Computed values

[r²SCAN] CsC (space group P-62m): lowest q = 0 optical phonon frequency ν_opt (minus sign if imaginary) = -47.02 cm^-1, average electronic part of the relative permittivity = 2.934, n_avg (long-wavelength limit, mean over directions) = 1.713, double refraction (n_e − n_o) = 0.070
[rSCAN] Ag3TeO4F (space group P-43m): density of electronic states g(E) within roughly 0.2 eV on either side of the Fermi level = 0.258 states/eV per atom
[r2SCAN+rVV10] trigonal Fe2Ga2S5 (space group P-3m1, No. 164), [11-20] axis strained by +2.4%, remaining dimensions unchanged (remark: not the ground state): max. atomic spin moment m_s = 3.574 μB, strain energy = 3.210 meV/atom, uniaxial stress σ (positive in tension) = 2.549 GPa
[rMS-RPBEl] tetragonal YRu2GeSi (space group I4mm, No. 107), biaxially strained by +2% in the (001) plane (remark: doubtful: the average over energy may be far from the value at the Fermi level itself, and can even change the other way): density of electronic states g(E) within roughly 0.2 eV on either side of the Fermi level = 0.465 states/eV per atom
[SCAN] K2Na2SeTe (space group P4mm) (remark: doubtful): hole effective mass (harmonic mean over directions) = 0.860 mₑ
[r²SCAN] antiperovskite Y3AlC (remark: doubtful: differences from other cells or methods may come from unequal k-meshes, smearings or other settings; without LO-TO splitting): highest-frequency Γ mode without LO–TO splitting = 336 cm^-1
[HSE] chalcostibite copper antimony disulphide, uniaxial strain ε = +2.4% along [100]: cell length a = 6.213 Å, b-axis lattice constant = 3.795 Å, cell parameter along the c axis = 14.50 Å, crystal density = 4.845 g/cm³, average nearest-neighbor distance ⟨d_NN⟩ = 2.360 Å, minimum first-shell coordination distance d_min of S = 2.332 Å; vs observed: CuSbS2 (orthorhombic chalcostibite, Pnma): a = 6.021, b = 3.802, c = 14.501 Å (powder XRD, on the paper's own axes); unstrained CuSbS2 (chalcostibite, Pnma): density 4.95 g/cm³ (natural mineral)
[HSE] orthorhombic CoPt3Si8 (space group Cmmm, No. 65): θ_D from the mean sound velocity = 303.5 K
[MACE-MPA-0 (machine-learned potential)] orthorhombic Pb2Sn2SSe3 (space group Pmm2, No. 25): volume per atom = 28 Å³ per atom
[DFT-LDA] cubic Li2AgSn (space group Fm-3m, No. 225): density of electronic states g(E) within roughly 0.2 eV on either side of the Fermi level = 0.268 states/eV per atom, average band velocity magnitude at E_F = 11.23 10⁵ m/s
[HSE] orthorhombic Ir2PtCuAl4 (space group C222, No. 21): density of electronic states g(E) within roughly 0.2 eV on either side of the Fermi level = 0.244 states/eV per atom, polycrystalline shear modulus in the Voigt-Reuss-Hill approximation = 99.48 GPa, Young's modulus E in the Hill approximation = 256.6 GPa, Poisson's ratio (Voigt–Reuss–Hill average) = 0.290, isotropic aggregate V_P = 5.438 km s⁻¹, isotropic aggregate V_S = 2.958 km s⁻¹
[AK13] Tl2SCl6 (space group Fm-3m): calculated E_g (direct) = 2.634 eV
[LAK] tetragonal NiPd4Al5 (space group P4/mmm, No. 123) (remark: doubtful: it includes the strain energy of another functional's geometry): enthalpy of formation = -0.7 eV atom⁻¹
[TASK] FeP (space group I41md): total magnetic moment per atom = 0.7 μB per atom
[GGA-PBEsol] cubic RbTcF6 (space group Fm-3m, No. 225), biaxially strained by +3% in the (110) plane: strain energy = 2.253 meV/atom, half-trace of the in-plane stress tensor (compression negative) = 0.421 GPa
[GGA-PBEsol] kesterite Cu2ZnSnSe4 (space group I-4): lowest q = 0 optical phonon frequency ν_opt (minus sign if imaginary) = 58.90 cm^-1, average κ_L at 300 K = 7.507 W m-1 K-1, κ_L (⊥ c, 300 K) = 7.490 W m-1 K-1, c-axis phonon thermal conductivity κ_ph at T = 300 K = 7.540 W m-1 K-1, isotropic average of the lattice thermal conductivity tensor at 300 K in the absence of isotopic disorder = 7.610 W m-1 K-1; vs observed: thermal conductivity 3.75 W/(m K) (at slightly above 300 K, on a pressed powder), thermal conductivity 3.3 W/(m K) (300 K)
[GGA-PBEsol] Sr2Mg3O5 (space group Immm), +1.6% uniaxial strain along [001] (remark: without LO-TO splitting): highest-frequency Γ mode without LO–TO splitting = 577 cm^-1
[PBEsol+SOC] monoclinic OsInO4 (space group P21/c, No. 14): calculated VBM–CBM gap = 0.0 eV
[PBEsol+SOC] tetragonal TiMoPt6 (space group P4/mmm, No. 123): total magnetic moment per atom = 0.2 μB per atom
[HISS] Zn2OS (space group I-42d): elastic stiffness coefficient c33 = 147.8 GPa, elastic stiffness coefficient c44 = 67.32 GPa, Poisson's ratio (Voigt–Reuss–Hill average) = 0.330, isotropic aggregate V_P = 5.906 km s⁻¹, isotropic aggregate V_S = 2.973 km s⁻¹, θ_D from the mean sound velocity = 401.0 K
[SevenNet-0 (machine-learned potential)] Ta3Fe3Ni3Al2Ga (space group Imm2): isotropic aggregate V_S = 1.375 km s⁻¹, θ_D from the mean sound velocity = 197.6 K
[WC] tetragonal MgNi2Al (space group P4/mmm, No. 123): density of electronic states g(E) within roughly 0.2 eV on either side of the Fermi level = 0.537 states/eV per atom, average band velocity magnitude at E_F = 4.887 10⁵ m/s
[GGA-PBEsol] trigonal PbCdSnS3 (space group P3m1, No. 156), biaxially strained by +1.5% in the (0001) plane: volume per atom = 23 Å³ per atom
[GW (G0W0@r2SCAN)] Al3PAsSb (space group C222): calculated VBM–CBM gap = 1.6 eV